{"formula": "AlGa₂N₅Sc₂", "sg": "R3m", "xc": "MACE-MPA-0 (machine-learned potential)", "lowest optical phonon at the zone centre (negative if imaginary) [cm⁻¹]": 79.24}
{"formula": "GeSi3", "sg": "Pmn21", "xc": "SevenNet-l3i5 (machine-learned potential)", "lowest optical phonon at the zone centre (negative if imaginary) [cm⁻¹]": 107.8}
{"formula": "LiAuCl2", "sg": "P3m1", "xc": "PET-OMat-S (machine-learned potential)", "lowest optical phonon at the zone centre (negative if imaginary) [cm⁻¹]": -76.79}
{"formula": "Mo₂S₅Se₃W₂", "sg": "P3m1", "case": "+3.6% biaxial strain parallel to (0001), zero out-of-plane strain", "xc": "PET-MAD-S 1.6+D3(BJ) (machine-learned potential)", "lowest optical phonon at the zone centre (negative if imaginary) [cm⁻¹]": 11.29}
{"formula": "OSn₆", "sg": "P-31c", "xc": "GFN1-xTB (tight binding)", "lowest optical phonon at the zone centre (negative if imaginary) [cm⁻¹]": 74.83}
{"formula": "GeO₂", "sg": "P6₄22", "case": "in the TiO₂ lattice", "xc": "GGA-PBEsol", "lowest optical phonon at the zone centre (negative if imaginary) [cm⁻¹]": 87.23, "mean electronic relative permittivity": 3.135, "long-wavelength refractive index (mean over directions)": 1.770, "experiment": "unstrained GeO2 (P42/mnm): electronic permittivity = 4.4 (along c); unstrained GeO2 (amorphous): refractive index = 1.607 (at 589 nm)"}
{"formula": "Pt₂SeTe", "case": "nanosheet", "xc": "GGA-PBE", "lowest optical phonon at the zone centre (negative if imaginary) [cm⁻¹]": 96.85}
{"formula": "Si₁₁Sn", "sg": "Cm", "xc": "PET-OMAD-S (machine-learned potential)", "lowest optical phonon at the zone centre (negative if imaginary) [cm⁻¹]": 59.26}
{"formula": "AlInO₆Sc₂", "sg": "R3", "case": "at 4 GPa", "xc": "GGA-PBEsol", "lowest optical phonon at the zone centre (negative if imaginary) [cm⁻¹]": 169.7, "mean electronic relative permittivity": 4.463, "long-wavelength refractive index (mean over directions)": 2.113, "birefringence (extraordinary less ordinary index)": -0.063}
{"formula": "InN₃Sc₂", "sg": "Immm", "case": "in the YSc₂N₃ lattice", "xc": "PET-OMat-S (machine-learned potential)", "lowest optical phonon at the zone centre (negative if imaginary) [cm⁻¹]": 121.0}
{"formula": "BiK₂NbO₆", "sg": "Fm-3m", "case": "in the K₂TaNbO₆ lattice", "xc": "GGA-PBEsol", "lowest optical phonon at the zone centre (negative if imaginary) [cm⁻¹]": -30.06, "birefringence (extraordinary less ordinary index)": 0.000}
{"formula": "Al₂AsP", "sg": "R3m", "xc": "GGA-PBEsol", "lowest optical phonon at the zone centre (negative if imaginary) [cm⁻¹]": 85.15, "mean electronic relative permittivity": 8.903}
{"formula": "Se₂Sn", "case": "nanosheet, +2.4% in-plane uniaxial strain perpendicular to the shortest lattice vector, other dimensions fixed", "xc": "PET-OMat-S (machine-learned potential)", "lowest optical phonon at the zone centre (negative if imaginary) [cm⁻¹]": 102.1}
{"formula": "In₂MoO₆", "sg": "P4₂/mnm", "xc": "CHGNet 0.3.0 (machine-learned potential)", "lowest optical phonon at the zone centre (negative if imaginary) [cm⁻¹]": 42.90}
{"formula": "GaIn₃SSe₃", "case": "nanosheet", "xc": "r²SCAN", "lowest optical phonon at the zone centre (negative if imaginary) [cm⁻¹]": 44.01}
{"formula": "AlCNZr", "sg": "P4/mmm", "case": "+1.5% equibiaxial strain in (001)", "xc": "GGA-PBEsol", "lowest optical phonon at the zone centre (negative if imaginary) [cm⁻¹]": 77.77}
{"formula": "Br₄HgZn", "case": "nanosheet, isotropic in-plane strain of +1.2%", "xc": "GGA-PBEsol", "lowest optical phonon at the zone centre (negative if imaginary) [cm⁻¹]": 37.93}
{"formula": "Re₃Rh₅", "sg": "Pmm2", "xc": "MACE-MPA-0 (machine-learned potential)", "lowest optical phonon at the zone centre (negative if imaginary) [cm⁻¹]": 80.06}
{"formula": "Cl₃I₃La₂", "sg": "Amm2", "case": "uniaxial strain ∥ [100]: -0.75%", "xc": "PBE+D3(BJ)", "lowest optical phonon at the zone centre (negative if imaginary) [cm⁻¹]": 54.87, "mean electronic relative permittivity": 5.103}
{"formula": "4H-SZn", "sg": "P6₃mc", "case": "-4.5% biaxial strain parallel to (0001), zero out-of-plane strain", "xc": "GGA-PBE", "lowest optical phonon at the zone centre (negative if imaginary) [cm⁻¹]": 48.96, "mean electronic relative permittivity": 5.905, "long-wavelength refractive index (mean over directions)": 2.430, "birefringence (extraordinary less ordinary index)": 0.066, "experiment": "unstrained SZn (cubic, F-43m): refractive index = 2.35 (at 633 nm, bulk); unstrained SZn (phase not stated): electronic permittivity = 5.13; unstrained SZn (wurtzite, P63mc): size of the birefringence = 0.004 (single crystal, at 1400 nm)"}
{"formula": "δ-H₂Ti", "sg": "Fm-3m", "case": "at 9 GPa", "xc": "GGA-PBE", "lowest optical phonon at the zone centre (negative if imaginary) [cm⁻¹]": 1198}
{"formula": "AgI₂Rb", "sg": "P-3m1", "case": "at 2 GPa", "xc": "r²SCAN", "lowest optical phonon at the zone centre (negative if imaginary) [cm⁻¹]": 56.39}
{"formula": "InSe", "sg": "Pnnm", "case": "in the InS lattice", "xc": "PET-MAD-S 1.6 (machine-learned potential)", "lowest optical phonon at the zone centre (negative if imaginary) [cm⁻¹]": 30.10}
{"formula": "wurtzite AlN", "sg": "P63mc", "case": "+3.6% shear strain between [0001] and [1-100]", "xc": "r2SCAN+D3(BJ)-ATM", "lowest optical phonon at the zone centre (negative if imaginary) [cm⁻¹]": 248.9, "mean electronic relative permittivity": 4.197, "experiment": "unstrained AlN (P63mc): electronic permittivity = 4.6"}
{"formula": "CdSnS2", "sg": "P4mm", "xc": "rev-vdW-DF2", "lowest optical phonon at the zone centre (negative if imaginary) [cm⁻¹]": -59.90}
{"formula": "PtS₄Ta", "case": "nanosheet, isotropic in-plane strain of +1.5%", "xc": "PET-MAD-S 1.6 (machine-learned potential)", "lowest optical phonon at the zone centre (negative if imaginary) [cm⁻¹]": -92.82}
{"formula": "CuAu-ordered Ga2SbAs", "sg": "P-4m2", "case": "+1% biaxial strain in the (001) plane, other dimensions held", "xc": "PET-OMat-S (machine-learned potential)", "lowest optical phonon at the zone centre (negative if imaginary) [cm⁻¹]": 64.16}
{"formula": "PtSiZr", "sg": "Pnma", "case": "[001]–[010] shear strain: +1.8%", "xc": "GGA-PBE", "lowest optical phonon at the zone centre (negative if imaginary) [cm⁻¹]": 73.28}
{"formula": "Ga₃InN₄", "sg": "P3m1", "xc": "GGA-PBEsol", "lowest optical phonon at the zone centre (negative if imaginary) [cm⁻¹]": 76.11}
{"formula": "cubic F₂Sr", "xc": "GGA-PBEsol", "lowest optical phonon at the zone centre (negative if imaginary) [cm⁻¹]": 213.0, "mean electronic relative permittivity": 2.280, "long-wavelength refractive index (mean over directions)": 1.510, "birefringence (extraordinary less ordinary index)": 0.000, "experiment": "electronic permittivity = 2.07 (fluorite, 80 K), refractive index = 1.438 (at 589 nm, 298 K)"}
{"formula": "fluorite-type CoSi₂", "sg": "Fm-3m", "case": "uniaxial strain ∥ [111]: -2%", "xc": "GGA-PBEsol", "lowest optical phonon at the zone centre (negative if imaginary) [cm⁻¹]": 343.5}
{"formula": "rhombohedral BaO₃Ti", "case": "+3% equibiaxial strain in (0001)", "xc": "GGA-PBE", "lowest optical phonon at the zone centre (negative if imaginary) [cm⁻¹]": 124.7, "mean electronic relative permittivity": 5.199, "long-wavelength refractive index (mean over directions)": 2.280, "birefringence (extraordinary less ordinary index)": -0.207, "experiment": "unstrained BaO3Ti (P4mm): electronic permittivity = 5.76 (square of refractive index), size of the birefringence = 0.097 (single crystal, at 450 nm); unstrained BaO3Ti (perovskite): refractive index = 2.4 (single crystal, n0)"}